Relaxed structures from a DFT study of interstitial Cu in InN (P63mc)

They can include metastable forms and reference structures, such as a clean host or a free molecule. Learned potentials proposed many of the starting structures, and made any amorphous part.

A periodic cell (CuIn36N36, charge +1), relaxed in r2SCAN:
73
Lattice="10.6423 0 0 5.3212 9.2165 0 0 0 11.4437" pbc="T T T"
Cu 10.629 0.003 1.627
N 10.647 2.007 2.143
N 3.578 2.062 2.134
N 7.065 2.064 2.131
N 5.323 5.081 2.131
N 8.866 5.115 2.145
N 12.421 5.115 2.144
N 7.06 8.211 2.141
N 10.643 8.193 2.145
N 14.223 8.205 2.144
In 5.322 1.02 2.843
In 3.548 4.094 2.843
In 7.096 4.094 2.843
In 10.643 4.097 2.827
In 8.87 7.164 2.826
In 12.413 7.163 2.827
In 1.892 1.088 2.95
In 8.747 1.092 2.952
In 5.322 7.027 2.95
N 5.331 1.028 5.006
N 3.559 4.098 5.007
N 7.104 4.098 5.007
N 10.652 4.095 4.991
N 8.874 7.174 4.99
N 12.43 7.173 4.99
N 1.794 1.033 5.073
N 8.865 1.034 5.073
N 5.331 7.156 5.073
In 3.58 2.064 5.734
In 7.08 2.066 5.736
In 10.651 2.066 5.721
In 5.332 5.096 5.735
In 8.879 5.125 5.687
In 12.427 5.124 5.688
In 7.117 8.188 5.721
In 10.652 8.195 5.688
In 14.189 8.189 5.719
N 3.558 2.05 7.887
N 7.086 2.05 7.888
N 10.643 2.052 7.88
N 5.323 5.106 7.888
N 8.868 5.117 7.855
N 12.419 5.116 7.856
N 7.101 8.187 7.881
N 10.643 8.191 7.856
N 14.185 8.187 7.88
In 1.78 1.025 8.54
In 8.864 1.024 8.54
In 10.642 4.105 8.547
In 5.322 7.159 8.54
In 8.879 7.16 8.547
In 12.406 7.159 8.546
In 5.322 1.014 8.57
In 3.543 4.096 8.569
In 7.102 4.097 8.569
N 1.791 1.032 10.709
N 5.329 1.023 10.736
N 8.869 1.03 10.71
N 3.554 4.099 10.735
N 7.104 4.098 10.734
N 10.649 4.121 10.72
N 5.329 7.16 10.709
N 8.894 7.159 10.72
N 12.402 7.158 10.719
In 10.651 2.084 11.342
In 7.13 8.18 11.344
In 14.166 8.175 11.339
In 3.557 2.051 11.407
In 7.103 2.051 11.406
In 5.33 5.121 11.406
In 8.87 5.12 11.419
In 12.429 5.119 11.419
In 10.649 8.2 11.419

A periodic cell (CuIn36N36, charge +3), relaxed in r2SCAN with forces of up to 0.20 eV/Å left:
73
Lattice="10.6423 0 0 5.3212 9.2165 0 0 0 11.4437" pbc="T T T"
In 3.515 2.013 0.015
Cu 0.714 0.398 1.235
N 10.692 2.005 2.134
N 7.127 2.056 2.147
N 5.355 5.125 2.148
N 7.103 8.234 2.12
N 3.625 2.076 2.175
N 8.895 5.12 2.151
N 12.445 5.117 2.155
N 10.674 8.2 2.154
N 14.232 8.203 2.156
In 7.116 4.095 2.844
In 10.677 4.098 2.836
In 8.911 7.174 2.825
In 12.446 7.167 2.843
In 5.38 1.027 2.86
In 8.86 1.032 2.877
In 3.589 4.122 2.858
In 5.339 7.14 2.873
In 2.004 1.136 3.137
N 5.332 1.023 5.025
N 8.891 1.026 5.035
N 3.567 4.077 5.025
N 7.107 4.087 5.004
N 10.67 4.072 5.003
N 5.351 7.16 5.032
N 8.878 7.177 4.993
N 12.439 7.162 5.005
N 1.803 1.022 5.202
In 7.105 2.048 5.708
In 5.34 5.101 5.708
In 8.883 5.111 5.652
In 12.443 5.118 5.693
In 10.671 8.189 5.69
In 14.207 8.183 5.698
In 3.612 2.065 5.805
In 10.634 2.057 5.774
In 7.117 8.152 5.769
N 8.861 5.099 7.819
N 7.072 2.041 7.87
N 10.632 2.047 7.95
N 5.315 5.081 7.871
N 12.437 5.122 7.859
N 7.104 8.153 7.942
N 10.667 8.187 7.857
N 14.201 8.182 7.861
N 3.525 2.021 7.962
In 8.829 1.003 8.54
In 10.65 4.136 8.505
In 5.298 7.121 8.541
In 8.923 7.13 8.508
In 1.749 0.987 8.592
In 5.321 1.002 8.588
In 3.54 4.083 8.59
In 7.1 4.084 8.555
In 12.432 7.162 8.56
N 8.825 1.03 10.71
N 7.11 4.091 10.727
N 10.671 4.207 10.679
N 5.319 7.104 10.712
N 8.998 7.112 10.678
N 12.471 7.184 10.731
N 5.29 1.016 10.752
N 3.536 4.051 10.753
N 1.685 0.955 10.853
In 10.513 2.215 11.219
In 7.193 7.962 11.224
In 7.058 2.046 11.427
In 5.314 5.064 11.429
In 8.873 5.105 11.433
In 12.461 5.15 11.436
In 10.707 8.194 11.434
In 14.233 8.201 11.422

A periodic cell (CuIn36N36, charge +2, atomic moments summing to 0.8 μB), relaxed in r2SCAN with forces of up to 0.11 eV/Å left:
73
Lattice="10.6423 0 0 5.3212 9.2165 0 0 0 11.4437" pbc="T T T"
Cu 0.004 0.007 1.665
N 10.641 1.981 2.128
N 3.577 2.061 2.127
N 7.061 2.066 2.127
N 5.323 5.074 2.126
N 8.864 5.112 2.14
N 12.421 5.112 2.141
N 7.037 8.217 2.128
N 10.642 8.194 2.141
N 14.255 8.222 2.136
In 5.319 1.022 2.845
In 3.548 4.09 2.845
In 7.094 4.092 2.847
In 10.636 4.094 2.826
In 8.867 7.155 2.825
In 12.406 7.157 2.828
In 1.91 1.095 2.972
In 8.72 1.092 2.973
In 5.314 6.999 2.972
N 5.33 1.031 5.004
N 3.559 4.098 5.005
N 7.103 4.1 5.007
N 10.651 4.093 4.983
N 8.872 7.177 4.982
N 12.433 7.177 4.981
N 1.792 1.034 5.081
N 8.862 1.036 5.082
N 5.33 7.155 5.081
In 3.583 2.068 5.74
In 7.076 2.071 5.744
In 10.65 2.069 5.73
In 5.332 5.092 5.744
In 8.879 5.126 5.685
In 12.427 5.124 5.684
In 7.118 8.188 5.731
In 10.652 8.2 5.685
In 14.188 8.19 5.732
N 12.419 5.118 7.85
N 3.557 2.051 7.889
N 7.087 2.052 7.892
N 10.642 2.053 7.887
N 5.322 5.106 7.893
N 8.869 5.118 7.85
N 7.102 8.186 7.886
N 10.645 8.193 7.851
N 14.185 8.187 7.887
In 1.78 1.025 8.54
In 8.862 1.025 8.543
In 10.642 4.11 8.541
In 5.322 7.158 8.543
In 8.882 7.158 8.543
In 12.404 7.158 8.545
In 5.321 1.015 8.569
In 3.54 4.097 8.569
In 7.103 4.098 8.569
N 1.789 1.03 10.711
N 5.33 1.024 10.735
N 8.871 1.031 10.717
N 3.554 4.1 10.734
N 7.107 4.099 10.734
N 10.651 4.128 10.716
N 5.331 7.162 10.716
N 8.902 7.157 10.717
N 12.403 7.159 10.72
In 10.653 2.092 11.318
In 7.138 8.176 11.32
In 14.167 8.175 11.325
In 3.558 2.052 11.398
In 7.102 2.053 11.4
In 5.331 5.119 11.4
In 8.872 5.12 11.414
In 12.432 5.118 11.413
In 10.651 8.204 11.413

A periodic cell (CuIn36N36, charge +1), relaxed in r2SCAN with forces of up to 0.56 eV/Å left:
73
Lattice="10.6423 0 0 5.3212 9.2165 0 0 0 11.4437" pbc="T T T"
In 3.576 2.087 0.04
In 10.595 2.079 0.014
In 7.074 8.137 0.073
N 7.032 2.076 2.099
N 5.293 5.144 2.149
N 12.401 5.136 2.132
N 8.798 5.163 2.135
N 10.611 8.189 2.148
N 14.155 8.163 2.12
N 3.537 2.078 2.197
N 10.568 2.074 2.215
N 7.056 8.206 2.221
In 8.76 0.988 2.724
In 10.594 4.179 2.747
In 5.305 1.016 2.819
In 1.745 1.058 2.79
In 3.523 4.135 2.843
In 7.054 4.107 2.833
In 12.381 7.17 2.845
In 5.28 7.179 2.865
In 8.837 7.189 2.87
N 8.681 0.949 4.906
N 10.558 4.214 4.92
N 5.334 0.988 4.986
N 1.785 1.083 4.973
N 3.543 4.148 5.01
N 7.064 4.103 5.008
N 12.386 7.14 5.013
N 5.307 7.21 5.032
N 8.825 7.216 5.033
In 10.289 2.163 5.276
In 3.672 2.105 5.616
In 7.028 2.069 5.717
In 12.374 5.097 5.71
In 5.312 5.166 5.712
In 8.8 5.183 5.714
In 7.068 8.248 5.725
In 10.628 8.175 5.715
In 14.147 8.165 5.712
Cu 1.404 1.848 6.694
N 3.471 2.005 7.863
N 7.086 2.037 7.875
N 5.288 5.099 7.874
N 8.853 5.098 7.876
N 12.394 5.118 7.875
N 7.084 8.161 7.909
N 10.622 8.183 7.876
N 14.181 8.191 7.872
N 10.715 2.042 8.033
In 5.297 1.013 8.555
In 8.882 1.02 8.55
In 3.514 4.068 8.561
In 7.068 4.092 8.562
In 10.629 4.106 8.602
In 5.297 7.143 8.571
In 8.864 7.137 8.573
In 12.4 7.169 8.557
In 1.83 0.859 8.885
N 5.292 1.028 10.721
N 8.857 1.032 10.729
N 3.529 4.101 10.729
N 7.069 4.112 10.722
N 5.31 7.175 10.737
N 8.844 7.187 10.739
N 12.393 7.182 10.72
N 10.619 4.12 10.776
N 1.772 1.014 10.969
In 7.07 2.062 11.377
In 5.298 5.129 11.424
In 8.831 5.141 11.417
In 12.409 5.144 11.412
In 10.623 8.198 11.422
In 14.17 8.19 11.398

A periodic cell (CuIn70N70, charge +1), relaxed in r2SCAN:
141
Lattice="10.6423 6.1444 -5.7219 3.5474 12.2887 5.7219 12.4161 -3.0722 5.7219" pbc="T T T"
Cu 10.631 6.152 -4.065
N 8.899 5.136 -3.566
N 12.383 5.14 -3.564
N 10.644 8.158 -3.563
In 7.093 4.095 -2.883
In 10.642 3.945 -2.765
In 8.733 7.245 -2.762
In 12.549 7.244 -2.764
N 1.786 1.031 -0.726
N 7.106 4.102 -0.717
N 14.183 4.102 -0.716
N 17.731 4.098 -0.706
N 15.966 7.171 -0.703
N 10.645 10.23 -0.716
N 14.194 10.239 -0.703
N 12.415 13.305 -0.706
N 10.645 4.08 -0.641
N 8.856 7.177 -0.64
N 12.434 7.177 -0.64
In 10.642 2.017 0.022
In 3.555 2.052 -0.027
In 7.1 2.052 -0.018
In 14.191 2.052 -0.02
In 5.327 5.122 -0.018
In 8.863 5.116 0.014
In 12.425 5.117 0.015
In 15.959 5.124 -0.017
In 19.503 5.121 -0.023
In 7.067 8.208 0.023
In 10.645 8.202 0.015
In 14.22 8.209 0.029
In 17.739 8.194 -0.008
In 8.872 11.263 -0.019
In 12.417 11.258 -0.016
In 15.966 11.265 -0.008
In 14.187 14.329 -0.023
N 3.598 2.077 2.145
N 19.458 5.148 2.148
N 14.187 14.279 2.148
N 5.312 -1.017 2.157
N 10.643 2.044 2.178
N 7.11 2.055 2.151
N 14.197 2.053 2.15
N 17.746 2.053 2.151
N 1.775 5.11 2.156
N 5.334 5.13 2.151
N 8.867 5.12 2.172
N 12.41 5.12 2.174
N 15.946 5.126 2.153
N 7.091 8.196 2.179
N 10.639 8.188 2.174
N 14.191 8.193 2.185
N 17.726 8.197 2.16
N 21.284 8.182 2.156
N 12.411 11.248 2.153
N 8.876 11.268 2.151
N 15.962 11.253 2.16
N 19.508 11.263 2.161
N 10.65 14.342 2.151
N 17.727 14.343 2.156
In 12.426 1.031 2.838
In 15.967 1.025 2.84
In 17.702 4.097 2.849
In 23.059 7.171 2.841
In 7.105 10.247 2.84
In 21.283 10.238 2.844
In 8.871 13.316 2.84
In 12.399 13.283 2.849
In 19.507 13.314 2.843
In 17.737 16.386 2.84
In 5.354 1.028 2.85
In 8.87 1.02 2.855
In 3.566 4.122 2.851
In 7.095 4.096 2.856
In 10.638 4.094 2.859
In 14.183 4.096 2.854
In 5.317 7.172 2.855
In 8.864 7.166 2.859
In 12.414 7.168 2.861
In 15.963 7.167 2.861
In 19.495 7.193 2.853
In 10.638 10.236 2.854
In 14.188 10.242 2.861
In 17.736 10.24 2.852
In 15.976 13.288 2.853
N 10.633 -2.043 4.998
N 8.867 1.023 5.023
N 12.422 1.047 5.011
N 15.971 1.027 5.012
N 7.093 4.094 5.022
N 10.639 4.095 5.025
N 14.189 4.096 5.02
N 17.736 4.097 5.017
N 5.32 7.165 5.022
N 8.867 7.165 5.025
N 12.414 7.166 5.027
N 15.966 7.167 5.029
N 19.512 7.168 5.021
N 3.547 10.227 4.998
N 7.116 10.233 5.012
N 10.642 10.239 5.021
N 14.19 10.242 5.029
N 17.74 10.241 5.022
N 21.286 10.235 5.013
N 8.875 13.316 5.012
N 12.418 13.31 5.016
N 15.965 13.312 5.021
N 19.508 13.315 5.012
N 23.036 13.299 5.003
In 12.417 -0.989 5.638
In 5.349 11.249 5.64
In 24.8 14.317 5.635
In 10.636 2.052 5.707
In 14.202 2.053 5.708
In 8.866 5.119 5.713
In 12.413 5.117 5.708
In 15.959 5.118 5.71
In 7.094 8.186 5.707
In 10.638 8.191 5.708
In 14.187 8.191 5.708
In 17.737 8.196 5.71
In 8.878 11.272 5.708
In 12.412 11.262 5.709
In 15.966 11.263 5.71
In 19.515 11.267 5.699
In 23.057 11.254 5.702
In 21.275 14.341 5.702
N 12.413 5.112 7.877
N 15.959 5.11 7.877
N 10.634 8.194 7.877
N 14.183 8.189 7.881
N 17.74 8.19 7.881
N 12.405 11.266 7.877
N 15.963 11.269 7.882
N 19.519 11.269 7.868
In 15.961 7.161 8.545
In 14.182 10.242 8.545
In 17.745 10.245 8.543
In 14.184 4.092 8.568
In 12.403 7.161 8.55
In 10.636 10.238 8.568

A periodic cell (CuIn36N36, charge +2, net moment 1 μB), relaxed in HSE06 with forces of up to 0.28 eV/Å left:
73
Lattice="10.6423 0 0 5.3212 9.2165 0 0 0 11.4437" pbc="T T T"
Cu 0.016 0.016 1.668
N 10.638 1.977 2.119
N 3.575 2.06 2.129
N 7.06 2.065 2.129
N 5.323 5.073 2.129
N 8.862 5.112 2.133
N 12.422 5.113 2.136
N 7.028 8.221 2.12
N 10.643 8.194 2.135
N 14.279 8.238 2.129
In 5.318 1.021 2.85
In 3.547 4.09 2.85
In 10.633 4.105 2.828
In 8.873 7.148 2.828
In 12.402 7.153 2.833
In 7.095 4.092 2.851
In 1.92 1.101 2.986
In 8.706 1.099 2.988
In 5.312 6.984 2.986
N 5.328 1.031 5.006
N 3.558 4.096 5.007
N 7.098 4.097 5.009
N 10.65 4.092 4.98
N 8.869 7.176 4.979
N 12.435 7.178 4.978
N 1.791 1.033 5.085
N 8.861 1.036 5.085
N 5.329 7.153 5.084
In 10.649 2.071 5.737
In 8.874 5.123 5.687
In 12.427 5.122 5.687
In 7.117 8.186 5.738
In 10.651 8.2 5.687
In 14.188 8.189 5.739
In 3.583 2.067 5.75
In 7.072 2.069 5.752
In 5.329 5.088 5.753
N 8.867 5.117 7.848
N 12.422 5.118 7.849
N 10.646 8.193 7.848
N 3.557 2.05 7.896
N 7.087 2.05 7.898
N 10.643 2.053 7.89
N 5.323 5.106 7.898
N 7.102 8.185 7.891
N 14.188 8.188 7.891
In 1.78 1.024 8.541
In 8.863 1.026 8.543
In 10.644 4.114 8.532
In 5.323 7.157 8.543
In 8.887 7.156 8.533
In 12.404 7.158 8.536
In 5.322 1.014 8.569
In 3.541 4.097 8.569
In 7.104 4.098 8.569
N 1.782 1.027 10.72
N 5.329 1.024 10.737
N 8.876 1.029 10.723
N 3.554 4.099 10.736
N 7.105 4.099 10.735
N 10.651 4.136 10.708
N 5.332 7.167 10.723
N 8.907 7.154 10.71
N 12.403 7.158 10.715
In 10.651 2.108 11.296
In 7.15 8.168 11.299
In 14.159 8.171 11.307
In 3.557 2.052 11.395
In 7.099 2.053 11.397
In 5.33 5.117 11.398
In 8.87 5.119 11.404
In 12.431 5.12 11.403
In 10.652 8.203 11.402

A periodic cell (CuIn36N36, charge +1), relaxed in HSE06 with forces of up to 0.13 eV/Å left:
73
Lattice="10.6423 0 0 5.3212 9.2165 0 0 0 11.4437" pbc="T T T"
Cu 10.629 0.003 1.627
N 10.647 2.007 2.143
N 3.578 2.062 2.134
N 7.065 2.064 2.131
N 5.323 5.081 2.131
N 8.866 5.115 2.145
N 12.421 5.115 2.144
N 7.06 8.211 2.141
N 10.643 8.193 2.145
N 14.223 8.205 2.144
In 5.322 1.02 2.843
In 3.548 4.094 2.843
In 7.096 4.094 2.843
In 10.643 4.097 2.827
In 8.87 7.164 2.826
In 12.413 7.163 2.827
In 1.892 1.088 2.95
In 8.747 1.092 2.952
In 5.322 7.027 2.95
N 5.331 1.028 5.006
N 3.559 4.098 5.007
N 7.104 4.098 5.007
N 10.652 4.095 4.991
N 8.874 7.174 4.99
N 12.43 7.173 4.99
N 1.794 1.033 5.073
N 8.865 1.034 5.073
N 5.331 7.156 5.073
In 3.58 2.064 5.734
In 7.08 2.066 5.736
In 10.651 2.066 5.721
In 5.332 5.096 5.735
In 8.879 5.125 5.687
In 12.427 5.124 5.688
In 7.117 8.188 5.721
In 10.652 8.195 5.688
In 14.189 8.189 5.719
N 3.558 2.05 7.887
N 7.086 2.05 7.888
N 10.643 2.052 7.88
N 5.323 5.106 7.888
N 8.868 5.117 7.855
N 12.419 5.116 7.856
N 7.101 8.187 7.881
N 10.643 8.191 7.856
N 14.185 8.187 7.88
In 1.78 1.025 8.54
In 8.864 1.024 8.54
In 10.642 4.105 8.547
In 5.322 7.159 8.54
In 8.879 7.16 8.547
In 12.406 7.159 8.546
In 5.322 1.014 8.57
In 3.543 4.096 8.569
In 7.102 4.097 8.569
N 1.791 1.032 10.709
N 5.329 1.023 10.736
N 8.869 1.03 10.71
N 3.554 4.099 10.735
N 7.104 4.098 10.734
N 10.649 4.121 10.72
N 5.329 7.16 10.709
N 8.894 7.159 10.72
N 12.402 7.158 10.719
In 10.651 2.084 11.342
In 7.13 8.18 11.344
In 14.166 8.175 11.339
In 3.557 2.051 11.407
In 7.103 2.051 11.406
In 5.33 5.121 11.406
In 8.87 5.12 11.419
In 12.429 5.119 11.419
In 10.649 8.2 11.419

A periodic cell (CuIn36N36, net moment 1 μB), relaxed in HSE06 with forces of up to 0.12 eV/Å left:
73
Lattice="10.6423 0 0 5.3212 9.2165 0 0 0 11.4437" pbc="T T T"
Cu 10.632 0.002 1.62
N 10.647 2.011 2.143
N 3.579 2.063 2.137
N 7.068 2.064 2.135
N 5.324 5.084 2.136
N 8.868 5.117 2.145
N 12.421 5.117 2.145
N 7.066 8.21 2.143
N 10.645 8.194 2.145
N 14.221 8.206 2.144
In 5.323 1.021 2.843
In 3.549 4.095 2.843
In 7.097 4.094 2.844
In 10.644 4.098 2.83
In 8.872 7.165 2.828
In 12.414 7.164 2.83
In 1.89 1.088 2.945
In 8.752 1.09 2.948
In 5.323 7.033 2.945
N 5.329 1.028 5.008
N 3.557 4.096 5.008
N 7.1 4.096 5.009
N 10.65 4.093 4.994
N 8.871 7.173 4.992
N 12.427 7.172 4.993
N 1.794 1.033 5.068
N 8.863 1.033 5.07
N 5.329 7.154 5.068
In 3.577 2.063 5.734
In 7.081 2.063 5.736
In 10.651 2.063 5.719
In 5.33 5.096 5.735
In 8.877 5.123 5.688
In 12.425 5.122 5.688
In 7.113 8.188 5.719
In 10.65 8.195 5.689
In 14.188 8.188 5.718
N 3.56 2.052 7.887
N 7.088 2.051 7.888
N 10.645 2.052 7.878
N 5.324 5.107 7.887
N 8.869 5.117 7.856
N 12.421 5.117 7.857
N 7.103 8.188 7.879
N 10.645 8.193 7.857
N 14.187 8.188 7.878
In 1.781 1.025 8.54
In 8.866 1.024 8.54
In 10.644 4.105 8.546
In 5.323 7.16 8.54
In 8.88 7.16 8.546
In 12.408 7.16 8.544
In 5.323 1.016 8.571
In 3.545 4.097 8.57
In 7.102 4.096 8.57
N 1.789 1.03 10.709
N 5.328 1.023 10.736
N 8.869 1.029 10.71
N 3.551 4.099 10.736
N 7.102 4.098 10.735
N 10.647 4.121 10.718
N 5.328 7.161 10.709
N 8.893 7.158 10.719
N 12.401 7.158 10.717
In 10.651 2.086 11.344
In 7.131 8.178 11.346
In 14.164 8.174 11.342
In 7.103 2.049 11.408
In 3.555 2.05 11.41
In 5.328 5.122 11.409
In 8.87 5.12 11.42
In 12.427 5.119 11.42
In 10.648 8.199 11.42

A periodic cell (CuIn36N36, charge +3), relaxed in HSE06 with forces of up to 0.20 eV/Å left:
73
Lattice="10.6423 0 0 5.3212 9.2165 0 0 0 11.4437" pbc="T T T"
In 3.524 2.016 0.025
Cu 0.707 0.398 1.248
N 10.685 2.005 2.138
N 7.125 2.054 2.149
N 5.354 5.124 2.149
N 8.894 5.118 2.15
N 7.102 8.231 2.119
N 14.231 8.202 2.145
N 3.624 2.073 2.187
N 12.446 5.112 2.154
N 10.673 8.197 2.153
In 7.116 4.093 2.845
In 10.676 4.105 2.837
In 8.916 7.168 2.825
In 12.447 7.163 2.837
In 5.384 1.022 2.865
In 8.851 1.024 2.878
In 3.59 4.125 2.865
In 5.333 7.138 2.87
In 2.006 1.136 3.138
N 5.332 1.025 5.031
N 8.892 1.026 5.034
N 3.568 4.079 5.033
N 7.109 4.088 5.005
N 10.669 4.077 5.002
N 5.35 7.162 5.027
N 8.88 7.176 4.992
N 12.438 7.163 4.999
N 1.809 1.026 5.195
In 7.105 2.051 5.712
In 5.342 5.102 5.709
In 8.88 5.11 5.662
In 12.442 5.121 5.695
In 10.672 8.19 5.691
In 14.204 8.182 5.695
In 3.616 2.069 5.814
In 10.635 2.059 5.763
In 7.116 8.152 5.759
N 8.864 5.101 7.828
N 7.075 2.04 7.875
N 10.634 2.046 7.941
N 5.315 5.083 7.872
N 12.437 5.119 7.861
N 7.103 8.156 7.932
N 10.665 8.188 7.858
N 14.2 8.181 7.858
N 3.529 2.023 7.971
In 8.832 1.002 8.535
In 10.653 4.135 8.506
In 5.299 7.123 8.534
In 8.923 7.133 8.506
In 1.752 0.988 8.575
In 5.326 1.002 8.594
In 3.543 4.087 8.594
In 7.101 4.085 8.556
In 12.432 7.161 8.553
N 8.831 1.028 10.708
N 7.11 4.092 10.729
N 10.667 4.198 10.684
N 5.32 7.112 10.709
N 8.988 7.114 10.68
N 12.462 7.178 10.725
N 5.295 1.016 10.759
N 3.538 4.053 10.76
N 1.688 0.959 10.857
In 10.513 2.209 11.213
In 7.188 7.967 11.217
In 7.064 2.047 11.428
In 5.317 5.069 11.429
In 8.871 5.106 11.432
In 12.458 5.148 11.435
In 10.703 8.192 11.433
In 14.219 8.194 11.411

A periodic cell (CuIn36N36, charge +2, net moment 1 μB), relaxed in DD-RSH-CAM:
73
Lattice="10.6423 0 0 5.3212 9.2165 0 0 0 11.4437" pbc="T T T"
Cu 0.017 0.014 1.635
N 10.632 1.948 2.111
N 3.581 2.063 2.134
N 7.055 2.067 2.133
N 5.321 5.067 2.132
N 8.863 5.114 2.138
N 12.422 5.118 2.141
N 6.996 8.23 2.112
N 10.646 8.191 2.142
N 14.316 8.258 2.12
In 5.318 1.022 2.849
In 3.548 4.089 2.849
In 10.638 4.094 2.82
In 8.864 7.161 2.819
In 12.425 7.169 2.821
In 7.093 4.091 2.85
In 1.935 1.11 2.997
In 8.697 1.107 2.998
In 5.314 6.972 2.996
N 5.328 1.033 5.01
N 3.56 4.095 5.01
N 7.098 4.096 5.011
N 10.651 4.089 4.976
N 8.866 7.179 4.975
N 12.44 7.181 4.973
N 1.794 1.035 5.095
N 8.859 1.038 5.096
N 5.33 7.15 5.095
In 10.649 2.071 5.736
In 8.874 5.123 5.677
In 12.427 5.125 5.677
In 7.116 8.186 5.736
In 10.652 8.198 5.677
In 14.189 8.19 5.739
In 3.584 2.068 5.757
In 7.07 2.07 5.758
In 5.329 5.086 5.758
N 8.865 5.115 7.841
N 12.423 5.117 7.841
N 10.646 8.194 7.842
N 3.556 2.049 7.904
N 7.085 2.05 7.904
N 10.643 2.054 7.894
N 5.322 5.103 7.904
N 7.103 8.185 7.894
N 14.186 8.186 7.895
In 1.779 1.024 8.546
In 8.862 1.026 8.544
In 10.644 4.12 8.523
In 5.323 7.155 8.543
In 8.892 7.154 8.525
In 12.4 7.156 8.529
In 5.321 1.012 8.573
In 3.539 4.097 8.573
In 7.104 4.097 8.573
N 1.772 1.02 10.732
N 5.327 1.023 10.741
N 8.88 1.026 10.726
N 3.551 4.097 10.74
N 7.105 4.098 10.739
N 10.65 4.147 10.7
N 8.916 7.148 10.702
N 5.331 7.17 10.724
N 12.395 7.154 10.708
In 10.646 2.127 11.282
In 7.163 8.153 11.285
In 14.146 8.163 11.292
In 3.553 2.049 11.405
In 7.101 2.05 11.404
In 5.328 5.119 11.404
In 8.868 5.119 11.41
In 12.432 5.121 11.411
In 10.652 8.202 11.411

A periodic cell (CuIn36N36, charge +1), relaxed in DD-RSH-CAM with forces of up to 0.25 eV/Å left:
73
Lattice="10.6423 0 0 5.3212 9.2165 0 0 0 11.4437" pbc="T T T"
Cu 10.633 0.002 1.605
N 10.645 2.014 2.143
N 3.577 2.061 2.138
N 7.067 2.062 2.139
N 5.323 5.083 2.138
N 8.867 5.115 2.144
N 12.42 5.116 2.143
N 7.068 8.206 2.141
N 10.643 8.191 2.143
N 14.218 8.202 2.143
In 5.321 1.018 2.843
In 3.546 4.094 2.843
In 7.098 4.095 2.845
In 10.643 4.097 2.827
In 8.872 7.163 2.827
In 12.413 7.163 2.828
In 1.886 1.084 2.942
In 8.755 1.087 2.947
In 5.323 7.036 2.944
N 5.33 1.03 5.008
N 3.559 4.098 5.008
N 7.1 4.097 5.011
N 10.651 4.095 4.991
N 8.873 7.174 4.991
N 12.429 7.174 4.992
N 1.795 1.034 5.067
N 8.864 1.035 5.07
N 5.33 7.155 5.069
In 3.577 2.064 5.736
In 7.081 2.064 5.739
In 10.651 2.065 5.719
In 5.329 5.098 5.739
In 8.877 5.124 5.688
In 12.425 5.123 5.687
In 7.114 8.189 5.719
In 10.651 8.196 5.688
In 14.188 8.189 5.72
N 3.557 2.05 7.889
N 7.088 2.05 7.892
N 10.643 2.051 7.88
N 5.323 5.107 7.892
N 8.866 5.115 7.854
N 12.421 5.115 7.854
N 7.101 8.186 7.88
N 10.643 8.193 7.854
N 14.186 8.186 7.882
In 1.78 1.024 8.543
In 8.866 1.024 8.545
In 10.643 4.107 8.54
In 5.323 7.16 8.544
In 8.881 7.159 8.54
In 12.405 7.158 8.539
In 5.322 1.015 8.571
In 3.543 4.096 8.571
In 7.101 4.096 8.572
N 1.784 1.028 10.715
N 5.33 1.025 10.739
N 8.876 1.027 10.718
N 3.555 4.099 10.738
N 7.103 4.098 10.739
N 10.649 4.128 10.712
N 5.33 7.169 10.717
N 8.901 7.156 10.712
N 12.398 7.155 10.711
In 10.652 2.099 11.345
In 7.144 8.173 11.346
In 14.154 8.168 11.342
In 7.105 2.049 11.41
In 3.554 2.05 11.409
In 5.329 5.125 11.41
In 8.872 5.121 11.417
In 12.427 5.12 11.417
In 10.649 8.2 11.417

A periodic cell (CuIn36N36, net moment 1 μB), relaxed in DD-RSH-CAM with forces of up to 0.27 eV/Å left:
73
Lattice="10.6423 0 0 5.3212 9.2165 0 0 0 11.4437" pbc="T T T"
Cu 10.633 0.002 1.6
N 10.647 2.012 2.142
N 3.578 2.063 2.138
N 7.068 2.064 2.137
N 5.324 5.085 2.137
N 8.868 5.117 2.146
N 12.421 5.116 2.146
N 7.067 8.209 2.141
N 10.645 8.193 2.146
N 14.22 8.205 2.143
In 5.323 1.021 2.843
In 3.549 4.095 2.844
In 7.096 4.094 2.844
In 10.644 4.097 2.829
In 8.872 7.165 2.828
In 12.415 7.164 2.829
In 1.887 1.086 2.942
In 8.756 1.088 2.945
In 5.323 7.037 2.942
N 5.329 1.029 5.009
N 3.558 4.096 5.009
N 7.1 4.096 5.01
N 10.65 4.093 4.994
N 8.871 7.173 4.993
N 12.427 7.173 4.994
N 1.794 1.033 5.067
N 8.863 1.033 5.069
N 5.329 7.154 5.067
In 3.577 2.062 5.735
In 7.081 2.063 5.737
In 10.651 2.063 5.719
In 5.33 5.097 5.736
In 8.877 5.123 5.687
In 12.425 5.123 5.688
In 7.113 8.188 5.719
In 10.65 8.195 5.688
In 14.188 8.188 5.718
N 3.559 2.051 7.889
N 7.089 2.05 7.89
N 10.645 2.052 7.88
N 5.324 5.107 7.889
N 8.868 5.117 7.856
N 12.421 5.116 7.856
N 7.102 8.187 7.88
N 10.644 8.193 7.856
N 14.187 8.187 7.879
In 1.78 1.024 8.542
In 8.867 1.024 8.542
In 10.644 4.106 8.543
In 5.323 7.161 8.542
In 8.88 7.16 8.544
In 12.408 7.16 8.542
In 5.323 1.016 8.571
In 3.545 4.096 8.571
In 7.102 4.096 8.571
N 1.786 1.029 10.713
N 5.328 1.024 10.738
N 8.873 1.027 10.714
N 3.552 4.099 10.737
N 7.102 4.098 10.737
N 10.648 4.127 10.716
N 5.328 7.165 10.713
N 8.898 7.155 10.716
N 12.396 7.155 10.714
In 10.651 2.095 11.342
In 7.139 8.174 11.345
In 14.156 8.169 11.341
In 3.554 2.05 11.411
In 7.104 2.049 11.409
In 5.328 5.123 11.41
In 8.869 5.12 11.421
In 12.427 5.119 11.421
In 10.648 8.2 11.421
